According to r2SCAN+rVV10, BaSrS2 (space group P4/nmm) has a mean atomic volume of 30.1 Å3/atom. According to r2SCAN+rVV10, hexagonal Ba$_3$Ca$_3$TlBi$_2$ (space group #189) has a mean atomic volume of 38.1 Å3/atom. According to PBE, monoclinic K$_2$PdCl$_6$ (space group #14) has a mean atomic volume of 27.9 Å3/atom. Measurements on K2PdCl6 (Fm-3m) find a volume of 24.86 Å³/atom (diffraction). According to PBE, tetragonal MoFeCoP (space group #121) has a mean atomic volume of 12.2 Å3/atom. At the r2SCAN level, orthorhombic CaSnF$_6$ (space group #63) shows a mean atomic volume of 20.5 Å3/atom. At the r2SCAN level, orthorhombic LaCu$_5$Ge$_3$ (space group #63) shows a mean atomic volume of 16.1 Å3/atom. At the HSE06 level, FeS (space group P321) shows a mean atomic volume of 16.2 Å3/atom. In the lab, FeS (P-62c) shows a volume of 15.08 Å³/atom (294 K, diffraction). At the r2SCAN+D3 level, triclinic RbHfZr$_2$I$_6$ (space group #2) (no spin) shows a mean atomic volume of 35.0 Å3/atom.